sinhalite (AlMgBO4) by QSGW => lowest direct quasiparticle bandgap at the QSGW level 11.58 eV
Cd3SiO5 [P4/nmm, #129] by QSGW => lowest direct quasiparticle bandgap at the QSGW level 4.22 eV
LaGaOSe2 [Pca21] by QSGW => lowest direct quasiparticle bandgap at the QSGW level 3.42 eV
Zn2K4Cs2O5 [C2/m, #12] by QSGW => lowest direct quasiparticle bandgap at the QSGW level 5.55 eV
Sr3BO3P [P63/mmc, #194] by QSGW => lowest direct quasiparticle bandgap at the QSGW level 4.32 eV
AlHg2CuTe4 [Pmn21, #31] by QSGW => lowest direct quasiparticle bandgap at the QSGW level 1.27 eV
Mo3Zn2O8 [P63mc, #186] by QSGW => lowest direct quasiparticle bandgap at the QSGW level 3.51 eV; vs expt.: smallest direct gap 1.9 eV (single crystal, photoelectrochemical photocurrent spectrum)
spinel Ga2ZnO4 [Fd-3m, #227] by QSGW => lowest direct quasiparticle bandgap at the QSGW level 6.53 eV
In3Hg2Ag3Te8 [P-4, #81] by QSGW => lowest direct quasiparticle bandgap at the QSGW level 0.90 eV
cubic antiperovskite BiSr3N by QSGW => lowest direct quasiparticle bandgap at the QSGW level 1.60 eV; vs expt.: optical gap 0.89 eV (at an unstated temperature, by diffuse reflectance, on a powder)
Rb2In2B2P4O18H2 [P-1, #2] by QSGW => lowest direct quasiparticle bandgap at the QSGW level 9.39 eV
PdCuBiS3 [P212121, #19] by QSGW => lowest direct quasiparticle bandgap at the QSGW level 1.30 eV
minium (Pb3O4) by QSGW => lowest direct quasiparticle bandgap at the QSGW level 3.28 eV
CdTl2GeSe4 [I-42m, #121] by QSGW => lowest direct quasiparticle bandgap at the QSGW level 1.92 eV; vs expt.: band gap 1.71 eV (tetragonal)
Al4As3N [P-43m, #215] by QSGW => lowest direct quasiparticle bandgap at the QSGW level 1.36 eV
3R-MoSe2 by QSGW => lowest direct quasiparticle bandgap at the QSGW level 1.90 eV; vs expt.: MoSe2 (P63/mmc): smallest direct gap 1.54 eV (spectroscopic ellipsometry)
cubic GeTe [Fm-3m] by QSGW => lowest direct quasiparticle bandgap at the QSGW level 0.34 eV
Zn(NH3)CO3 [Pna21, #33] by QSGW => lowest direct quasiparticle bandgap at the QSGW level 9.04 eV
ZnHgMg2S4 [I-42m, #121] by QSGW => lowest direct quasiparticle bandgap at the QSGW level 3.90 eV
Ga4SnSb2Te [I-42m] by QSGW => lowest direct quasiparticle bandgap at the QSGW level 0.93 eV
pyrochlore Cd2Sb2O7 by QSGW => lowest direct quasiparticle bandgap at the QSGW level 3.90 eV
BiGeTe3 [P-31m, #162] by QSGW => lowest direct quasiparticle bandgap at the QSGW level 0.91 eV
Zn3MgSe4 [I-42m, #121] by QSGW => lowest direct quasiparticle bandgap at the QSGW level 3.73 eV
Al2GeTe [I-42d] by QSGW => lowest direct quasiparticle bandgap at the QSGW level 2.10 eV